DFT results

With r2SCAN, we obtain for TiV2Au (space group P42/mmc) a largest spin magnetic moment in an atom-centered sphere of 1.41 μ_B and an energy change from the most favourable altermagnetic order to the most favourable competing order of -78 meV per magnetic atom.

Calculations on Li2(OH)Cl (lithium hydroxide chloride) (space group Pnma) with r2SCAN yield an atomic volume of 15 A^3/atom.

With r2SCAN, we obtain for Mo5 Ti2 (space group R-3m) an incompressibility of 220 GPa.

Calculations on ordered LaAgGe0.5Si0.5 (space group P-6m2) with r2SCAN yield an interband ε2 at 3 eV of 11 and an interband ε2 at 5 eV of 8.2.

With HSE06, we obtain for As1 Eu1 Rb1 S3 (space group P21/c) a calculated lowest direct bandgap of 2.08 eV. As measured, it has a band gap of 2.0 eV.

With HSE06, we obtain for Na4 Ni1 O8 Pd3 (space group C2/m) a maximum magnitude of the atomic-sphere moment μ(Ni) of 1.71 μ_B.

Calculations on Ba3 O9 Ti4 (space group C2) with HSE06 yield a calculated band gap of 1.7 eV.

Calculations on B1 Rh3 (space group Cmcm) with r2SCAN yield a ΔHf of -0.2 eV atom⁻¹.